Simulation summary

Experimentally, LuPO4 (I41/amd) at ambient pressure has an optical gap of 8.6 eV (host exciton creation energy).
Q: What does DFT-HSE06 give for zircon-type lutetium orthophosphate (I4₁/amd) (under 8 GPa)?
A: The theoretical band-gap energy is 8.41 eV.

Task: estimate the DFT-HSE06 result for CsRbPdH₄ (P4̄n2).
Answer: theoretical band-gap energy 4.26 eV

Task: estimate the evGW0@r2SCAN result for CdZn₂S₃ (I4̄m2) (+1.5% equibiaxial strain in (001)).
Answer: theoretical band-gap energy 3.04 eV

Task: estimate the DFT-HSE06 result for TaWMo2C4 (P2/m).
Answer: theoretical band-gap energy 0.00 eV